Formula	Symmetry	System	Method	Result	experiment
CuPt-ordered In2SbAs	R3m	+2.4% biaxial strain in the (0001) plane	PBEsol	lattice constant a 4.567 Å; c-axis lattice parameter 21.56 Å; density 5.453 g cm⁻³; average nearest-neighbor distance ⟨dNN⟩ 2.709 Å; shortest center-to-vertex distance in the Sb coordination polyhedron 2.809 Å; largest Sb–ligand distance in the first coordination shell 2.828 Å	-
Be	P63/mmc	-	PBEsol	lattice constant a 2.261 Å; c-axis lattice parameter 3.551 Å; density 1.903 g cm⁻³; average nearest-neighbor distance ⟨dNN⟩ 2.204 Å	a = 2.28 Å (hcp), density = 1.85 g/cm³ (α)
trirutile-type MgTa₂O₆	-	-	PBE	lattice constant a 4.774 Å; c-axis lattice parameter 9.253 Å; density 7.594 g cm⁻³; average nearest-neighbor distance ⟨dNN⟩ 2.005 Å	a = 4.713, c = 9.187 Å (trirutile)
monoclinic AuCuSn₂	C2/m, no. 12	-3% uniaxial strain parallel to [001]	PBE	lattice constant a 22.77 Å; b lattice parameter 4.330 Å; c-axis lattice parameter 5.183 Å; density 9.706 g cm⁻³; average nearest-neighbor distance ⟨dNN⟩ 2.687 Å; shortest center-to-vertex distance in the Au coordination polyhedron 2.592 Å	-
orthorhombic SnF₂Br₂	Cmmm, no. 65	-2.4% (010) biaxial strain	r2SCAN+D3(BJ)	lattice constant a 4.077 Å; b lattice parameter 15.90 Å; c-axis lattice parameter 4.075 Å; density 3.978 g cm⁻³; average nearest-neighbor distance ⟨dNN⟩ 2.201 Å; shortest center-to-vertex distance in the Sn coordination polyhedron 2.037 Å	-
orthorhombic TiMoCo	Ima2, no. 46	-	PBEsol	lattice constant a 4.797 Å; b lattice parameter 5.843 Å; c-axis lattice parameter 5.874 Å; density 8.180 g cm⁻³; average nearest-neighbor distance ⟨dNN⟩ 2.470 Å; shortest center-to-vertex distance in the Mo coordination polyhedron 2.507 Å	-
double perovskite Ba₂ZnMoO₆	-	-	PBEsol	lattice constant a 8.092 Å; density 6.669 g cm⁻³; average nearest-neighbor distance ⟨dNN⟩ 2.132 Å	a = 8.103 Å
orthorhombic Ni₄GeSi₃	Amm2, no. 38	+1.5% (001) biaxial strain	r²SCAN	lattice constant a 3.255 Å; b lattice parameter 6.359 Å; c-axis lattice parameter 9.300 Å; density 6.756 g cm⁻³; average nearest-neighbor distance ⟨dNN⟩ 2.309 Å; shortest center-to-vertex distance in the Ni coordination polyhedron 2.301 Å	-